Na2PbGeTe3Se [Cm, No. 8] by DFT-HSE06 → theoretical band gap Eg 1.40 eV
Pb2MgSnTe4 [R3m, No. 160], under biaxial strain of -2% in the (11-20) plane by DFT-HSE06 → theoretical band gap Eg 0.53 eV
GaAl3N4 [C2/m, No. 12], at 12 GPa by DFT-HSE06 → theoretical band gap Eg 5.02 eV; vs experiment: GaAl3N4 (alloy, P63mc): band gap = 5.2 eV (film, doped, 295 K, photoluminescence)
K2ThGeSeS3 [Pm, No. 6] by DD-r2SCANH+SOC → theoretical band gap Eg 2.81 eV